{"formula": "Ru2NpGe2", "sg": "I4/mmm", "xc": "TASK", "electronic density of states near the Fermi level (within about 0.2 eV) [states/eV per atom]": 1.136, "spin polarization near the Fermi level [%]": 68.64, "largest single-site spin moment (m_max) [μB]": 3.953}
{"formula": "Co2B", "sg": "P63/mmc", "case": "on the lattice of Pt2B", "xc": "hybrid DFT (HSE06)", "electronic density of states near the Fermi level (within about 0.2 eV) [states/eV per atom]": 0.342, "spin polarization near the Fermi level [%]": -19.30, "largest single-site spin moment (m_max) [μB]": 2.046, "measured": "unstrained Co2B (tetragonal CuAl2-type, I4/mcm): ordered moment 0.8 μB (for Co)"}
{"formula": "AuH", "sg": "P6_3mc", "xc": "optB88-vdW", "electronic density of states near the Fermi level (within about 0.2 eV) [states/eV per atom]": 0.073}
{"formula": "α-Al", "case": "shear strain of +2.25% between the [001] and [110] directions", "xc": "HISS", "electronic density of states near the Fermi level (within about 0.2 eV) [states/eV per atom]": 0.326, "mean Fermi speed [10⁵ m/s]": 16.59}
{"formula": "Cu7Au3", "sg": "C2/m", "xc": "HISS", "electronic density of states near the Fermi level (within about 0.2 eV) [states/eV per atom]": 0.209}
{"formula": "Ni2AuZn", "sg": "I4/mmm", "case": "-2.25% biaxial strain in the (001) plane", "xc": "hybrid DFT (HSE06)", "remark": "doubtful: the average over energy may be far from the value at the Fermi level itself, and can even change the other way", "electronic density of states near the Fermi level (within about 0.2 eV) [states/eV per atom]": 0.431}
{"formula": "Ru3CuGa4", "sg": "R-3m", "case": "at 12 GPa", "xc": "AM05", "electronic density of states near the Fermi level (within about 0.2 eV) [states/eV per atom]": 0.254}
{"formula": "CoV2", "sg": "I4/mcm", "case": "with the lattice vectors of Nb2Co", "xc": "SG4", "electronic density of states near the Fermi level (within about 0.2 eV) [states/eV per atom]": 1.542}
{"formula": "InAu6Ag2Sb", "sg": "C2", "xc": "HISS", "electronic density of states near the Fermi level (within about 0.2 eV) [states/eV per atom]": 0.205}
{"formula": "PdCd2Ba", "sg": "Cmcm", "xc": "DFT (r2SCAN)", "remark": "doubtful: the k-mesh, or the interpolation on it, may be too coarse", "electronic density of states near the Fermi level (within about 0.2 eV) [states/eV per atom]": 0.471}
{"formula": "cubic perovskite NbSrO3", "case": "(001) biaxial strain, ε = -1%", "xc": "TPSS", "electronic density of states near the Fermi level (within about 0.2 eV) [states/eV per atom]": 0.236}
{"formula": "Al3CoW2", "sg": "R-3m", "xc": "DFT (PBEsol)", "electronic density of states near the Fermi level (within about 0.2 eV) [states/eV per atom]": 0.305}
{"formula": "Sr2RuO4", "sg": "I4/mmm", "case": "at 15 GPa", "xc": "DFT-LDA", "electronic density of states near the Fermi level (within about 0.2 eV) [states/eV per atom]": 0.412}
{"formula": "Mn2ScB6", "sg": "Immm", "case": "with the lattice vectors of YMn2B6", "xc": "DFT (PBEsol)", "electronic density of states near the Fermi level (within about 0.2 eV) [states/eV per atom]": 0.434, "spin polarization near the Fermi level [%]": 12.88, "largest single-site spin moment (m_max) [μB]": 0.582}
{"formula": "CuMo2Nb3", "sg": "P4/mmm", "xc": "r²SCAN-L", "electronic density of states near the Fermi level (within about 0.2 eV) [states/eV per atom]": 0.903}
{"formula": "Hf3B4", "sg": "Immm", "xc": "HSEsol", "electronic density of states near the Fermi level (within about 0.2 eV) [states/eV per atom]": 0.206}
{"formula": "Sn4NiPd", "sg": "P4/mmm", "case": "under uniaxial strain of +0.75% in the [001] direction", "xc": "DFT-LDA", "electronic density of states near the Fermi level (within about 0.2 eV) [states/eV per atom]": 0.430}
{"formula": "Na2TiN2", "sg": "P-3m1", "xc": "DFT-LDA", "electronic density of states near the Fermi level (within about 0.2 eV) [states/eV per atom]": 0.234}
{"formula": "InTiSc2O6", "sg": "R3", "case": "under 6 GPa", "xc": "DFT-LDA", "remark": "doubtful: the smearing may have much effect on the result", "electronic density of states near the Fermi level (within about 0.2 eV) [states/eV per atom]": 0.500, "spin polarization near the Fermi level [%]": 53.28, "largest single-site spin moment (m_max) [μB]": 0.467}
{"formula": "Rh2SrS6", "sg": "P-31m", "xc": "r²SCAN-L", "electronic density of states near the Fermi level (within about 0.2 eV) [states/eV per atom]": 0.460}
{"formula": "MnMgSTe", "sg": "P4/mmm", "xc": "DFT (PBEsol)", "remark": "not the ground state", "electronic density of states near the Fermi level (within about 0.2 eV) [states/eV per atom]": 0.325, "mean Fermi speed [10⁵ m/s]": 4.372, "spin polarization near the Fermi level [%]": -28.65, "largest single-site spin moment (m_max) [μB]": 4.035}
{"formula": "Pt5ScSb", "sg": "P4/mmm", "case": "under uniaxial strain of +2.4% in the [100] direction", "xc": "LAK", "electronic density of states near the Fermi level (within about 0.2 eV) [states/eV per atom]": 0.150}
{"formula": "InZn2Sb2", "sg": "I4/mmm", "case": "(110) biaxial strain, ε = -2.4%", "xc": "hybrid DFT (HSE06)", "electronic density of states near the Fermi level (within about 0.2 eV) [states/eV per atom]": 0.303, "elastic strain energy [meV per atom]": 4.907, "⟨σ∥⟩ (tension positive) [GPa]": -1.112}
{"formula": "TaNb4C5", "sg": "R-3m", "case": "at 6 GPa", "xc": "DFT (r2SCAN)", "electronic density of states near the Fermi level (within about 0.2 eV) [states/eV per atom]": 0.364}